Calculated properties

r2SCAN+SOC predicts that WTaO$_4$ in P$\bar{6}$m2 has a density of states within about 0.2 eV of the Fermi level of 0.474 states/eV per atom.
PBEsol predicts that ordered Sn$_{0.375}$Si$_{0.125}$Ge$_{0.5}$ in R3 has a density of states within about 0.2 eV of the Fermi level of 0.334 states/eV per atom.
LDA predicts that PtSSe in P$\bar{6}$m2 has a density of states within about 0.2 eV of the Fermi level of 0.551 states/eV per atom.
PBE+D3(BJ) predicts that TiTaS4 in P-6m2 has a density of states within about 0.2 eV of the Fermi level of 0.504 states/eV per atom.
vdW-DF-C09 gives Cu$_2$GeSnO$_4$ in P4mm a density of states within about 0.2 eV of the Fermi level of 0.353 states/eV per atom.
PBE predicts that Co$_6$WAl in P4/mmm has a density of states within about 0.2 eV of the Fermi level of 1.152 states/eV per atom, a spin polarisation near the Fermi level of -25.18 % and a largest spin moment on one atom of 0.604 μB.
rev-vdW-DF2 gives GeWS$_3$Se in P3m1 (pressure: 3 GPa) a density of states within about 0.2 eV of the Fermi level of 0.326 states/eV per atom.
PBE predicts that Fe2Co5Pt3 in P3m1 has a density of states within about 0.2 eV of the Fermi level of 1.107 states/eV per atom, a spin polarisation near the Fermi level of -58.64 % and a largest spin moment on one atom of 2.633 μB.
PBE gives MnBaSb$_2$ in I4/mmm (under +3.6% shear between [110] and [001]) (remark: not the ground state) a density of states within about 0.2 eV of the Fermi level of 0.816 states/eV per atom, a spin polarisation near the Fermi level of -15.93 %, a largest spin moment on one atom of 3.742 μB, an energy relative to the unstrained cell of 2.875 meV/atom and a shear stress of 0.827 GPa. In experiments on MnBaSb2 (I4/mmm), the ordered moment is 3.95 μB (for Mn, at 4 K, by neutron diffraction, on a single crystal).
PBEsol gives NiNa$_2$O$_2$ in I4/mmm (remark: not the ground state; doubtful) a density of states within about 0.2 eV of the Fermi level of 0.193 states/eV per atom and a spin polarisation near the Fermi level of -99.98 %.
PBEsol predicts that W$_2$Nb in Fmmm has a density of states within about 0.2 eV of the Fermi level of 0.443 states/eV per atom and a mean Fermi velocity of 8.302 10⁵ m/s.
SCAN gives B2 RuAl in Pm-3m a density of states within about 0.2 eV of the Fermi level of 0.735 states/eV per atom and a mean Fermi velocity of 6.004 10⁵ m/s.
AM05 predicts that Ag$_2$La in P6/mmm has a density of states within about 0.2 eV of the Fermi level of 0.903 states/eV per atom and a mean Fermi velocity of 4.113 10⁵ m/s.
LDA predicts that ZnZrO2Se in P4/mmm (on the lattice of CdZrO2Se) has a density of states within about 0.2 eV of the Fermi level of 0.268 states/eV per atom.
LDA predicts that LiInO in P4/mmm (pressure: 5 GPa) has a density of states within about 0.2 eV of the Fermi level of 0.134 states/eV per atom.
r2SCAN predicts that B2NSb in P3m1 has a density of states within about 0.2 eV of the Fermi level of 0.204 states/eV per atom and a mean Fermi velocity of 4.029 10⁵ m/s.